Calculated properties

Calculations on Hg2PbS5SeZn3 (space group Cm) with HSE yield a cell volume per atom of 24.0 Å3/atom. With r²SCAN, we obtain for GeMgN4Y2 (space group I-42m) a calculated smallest direct gap of 2.445 eV. With PET-OMat-S (machine-learned potential), we obtain for AlAsIn3P3 (space group Pmm2) a cell volume per atom of 25.6 Å3/atom. Calculations on RbKZn2P2 (space group P-3m1) with PET-OMat-S (machine-learned potential) yield a heat of formation of -0.45 eV/atom. Calculations on Ga4TeSe3 (space group Pm) with rVV10 yield an average distance d_avg from Se to the 3 nearest atoms of 2.534 Å and an average distance d_avg from Te to the 3 nearest atoms of 2.673 Å. Calculations on C4HfNbSi2 (space group P3m1) (-0.75% biaxial strain parallel to (0001)) with r²SCAN yield a cell volume per atom of 12.5 Å3/atom. Calculations on HHfIO (space group R-3m) with r2SCAN+rVV10 (remark: doubtful: it includes the strain energy of another functional's geometry) yield a heat of formation of -1.91 eV/atom. In the lab, CdSe (P63mc) shows a volume of 28.05 Å³/atom (diffraction). Calculations on CdSe (space group P6222) with PET-OMat-S (machine-learned potential) yield a cell volume per atom of 26.5 Å3/atom. With r²SCAN, we obtain for zirconium titanium tantalum germanide (ZrTiTa2Ge2) (space group I4mm) a density of states within about 0.4 eV of the Fermi energy of 0.521 states/eV per atom and a highest phonon frequency at q = 0 for the cell used in the calculation of 265.5 cm-1. Calculations on intermetallic RhAu (space group I41/amd) with r²SCAN yield a frequency of the lowest Γ-point optical mode (negative values denote imaginary frequencies) of 121.2 cm-1. With GGA-PBEsol, we obtain for sodium magnesium zirconium selenide (Na2MgZrSe4) (space group P2/m) (remark: doubtful) a static relative permittivity of 40.1. With optB88-vdW, we obtain for AgCdLiSe3SiTe (space group P1) an electron effective mass of 0.15 m_e. Calculations on tantalum gallium carbide (Ta2GaC) (space group R3m) with GGA-PBEsol yield a Θ_D (elastic) of 425.9 K. With GGA-PBEsol, we obtain for gallium aluminum arsenide (GaAl2As3) (space group P63mc) a cell volume per atom of 22.8 Å3/atom. Calculations on potassium silver selenide (KAg3Se2) (space group P-3m1) with GGA-PBEsol yield a static relative permittivity of 9.2. With r2SCAN+D3(BJ), we obtain for scandium indium gallium nitride (Sc2InGaN4) (space group Amm2) a static relative permittivity of 11.7. With AM05, we obtain for Bi2O2S (space group P-3m1) (-2% biaxial strain parallel to (0001)) a strain-induced change in total energy of 7.426 meV per atom and an average of the two in-plane principal stresses (tension taken as positive) of -3.240 GPa. Calculations on Ge2Si3Sn3 (space group P3m1) (under 1.5 GPa) with HSE yield a cell volume per atom of 25.4 Å3/atom. Calculations on intermetallic HfCu4Pt (space group F-43m) with SevenNet-l3i5 (machine-learned potential) yield a cell volume per atom of 13.6 Å3/atom. Calculations on BaPbSO6 (space group P312) with GGA-PBEsol (remark: without LO-TO splitting) yield a maximum zone-center phonon frequency (no LO-TO splitting) of 690 cm-1. Calculations on C49 Si2Ti (space group Cmcm) (+2% biaxial strain parallel to (100)) with HSE yield a frequency of the lowest Γ-point optical mode (negative values denote imaginary frequencies) of 196.8 cm-1. With GGA-PBEsol, we obtain for Ge2O6Sn (space group P-31m) a second-order elastic constant C33 of 299.4 GPa, a second-order elastic constant C44 of 126.5 GPa, a polycrystalline Poisson's ratio ν (Hill average) of 0.271, a v_L (polycrystal) of 7.503 km/s, a polycrystalline transverse sound velocity of 4.206 km/s and a Θ_D (elastic) of 642.5 K. Experiment gives unstrained Ti (P63/mmc) a band gap of 0 eV (a metal, no gap). Calculations on α-Ti (sheared by +5.4% between the [0001] and [11-20] axes) with HSE03 yield a calculated VBM–CBM gap of 0.00 eV. With DFT-LDA, we obtain for Al4GeAs2Se (space group I-42m) (remark: doubtful) a reciprocal of the direction-averaged inverse hole effective mass of 0.498 m_e. Calculations on F2SSr2 (space group P-3m1) with vdW-DF-C09 yield an arithmetic mean of the Voigt and Reuss shear moduli of 34.68 GPa, a VRH-averaged elastic modulus E of 88.18 GPa, a second-order elastic constant C11 of 102.6 GPa, a second-order elastic constant C12 of 39.97 GPa and a second-order elastic constant C13 of 45.54 GPa. Calculations on Mo3Se6TaTe2 (space group P2/m) with rVV10 yield a density of states within about 0.4 eV of the Fermi energy of 0.593 states/eV per atom, an arithmetic mean of the Voigt and Reuss shear moduli of 24.05 GPa, a VRH-averaged elastic modulus E of 60.64 GPa and a polycrystalline Poisson's ratio ν (Hill average) of 0.260. With PET-OMat-S+D3(BJ) (machine-learned potential), we obtain for BrIS2Y2 (space group Pmm2) (keeping the Sc2S2BrI lattice) a frequency of the lowest Γ-point optical mode (negative values denote imaginary frequencies) of 30.83 cm-1. Calculations on strontium copper telluride (SrCu2Te2) (space group P-3m1) with GGA-PBEsol yield a frequency of the lowest Γ-point optical mode (negative values denote imaginary frequencies) of 27.17 cm-1. Calculations on intermetallic Ir2PdGa3 (space group P4/mmm) (sheared by +4.5% between the [100] and [001] axes) with MACE-MPA-0 (machine-learned potential) yield a frequency of the lowest Γ-point optical mode (negative values denote imaginary frequencies) of 24.02 cm-1. Calculations on ZnVGe (space group P4/nmm) with HSE yield a cell volume per atom of 14.9 Å3/atom. Calculations on BaAg2Te2 (space group I4/mmm) with r²SCAN yield a cell volume per atom of 29.5 Å3/atom. Calculations on magnesium aluminum selenide (Mg2Al2Se5) (space group P-3m1) with TM (remark: doubtful: it includes the strain energy of another functional's geometry) yield a heat of formation of -1.03 eV/atom.